Ag<sub>4</sub>Fe<sub>2</sub>Sn<sub>2</sub>Se<sub>7</sub>S [No. 6], P = 2 GPa
functional: DFT (r2SCAN)
V/N: 25 A^3/atom

HgRhSi<sub>2</sub> [No. 129]
functional: DFT-PBEsol
V/N: 16 A^3/atom

SnSi4C5 [Cm]
functional: DFT-PBEsol
V/N: 11 A^3/atom

Ti<sub>6</sub>Fe<sub>5</sub>Al [No. 71], P = 4 GPa
functional: DFT (r2SCAN)
V/N: 13 A^3/atom

RbPbCl3 [I4/mcm]
functional: WC
V/N: 34 A^3/atom

AgNi<sub>3</sub>Cu<sub>3</sub>Al [No. 160]
functional: hybrid DFT (HSE06)
V/N: 12 A^3/atom

Ti2TaMoC3 [P-1], +0.5% biaxial strain in the (010) plane
functional: PET-MAD-S 1.6 (machine-learned potential)
V/N: 12 A^3/atom

AgAlTe<sub>2</sub> [No. 8]
functional: DFT-PBEsol
remark: doubtful: it relaxed to a cell whose proportions differ from the given one's by over 8%
V/N: 30 A^3/atom
observed: AgAlTe2 (I-42d): volume 29.31 Å³/atom (diffraction)

CdZn<sub>3</sub>O<sub>4</sub> [No. 115]
functional: CHGNet 0.3.0 (machine-learned potential)
V/N: 13 A^3/atom

Ta8AlP3 [P422]
functional: SevenNet-l3i5 (machine-learned potential)
V/N: 16 A^3/atom

Ta<sub>3</sub>VCo<sub>2</sub> [No. 42], +0.5% uniaxial deformation along [001]
functional: optPBE-vdW
V/N: 15 A^3/atom

Ti<sub>2</sub>Nb<sub>2</sub>Ge<sub>3</sub> [No. 166]
functional: MACE-MPA-0 (machine-learned potential)
remark: doubtful: it relaxed to a cell whose proportions differ from the given one's by over 8%
V/N: 18 A^3/atom

In<sub>2</sub>TeSe [No. 187]
functional: MACE-MPA-0+D3(BJ) (machine-learned potential)
V/N: 32 A^3/atom

Ge<sub>2</sub>Sn<sub>2</sub>Se<sub>3</sub>Te [No. 99]
functional: DFT (r2SCAN)
V/N: 27 A^3/atom

LaAuGa [No. 194]
functional: DFT-PBEsol
V/N: 23 A^3/atom

Ag2BiGaSe4 [C2/m]
functional: DFT (r2SCAN)
V/N: 22 A^3/atom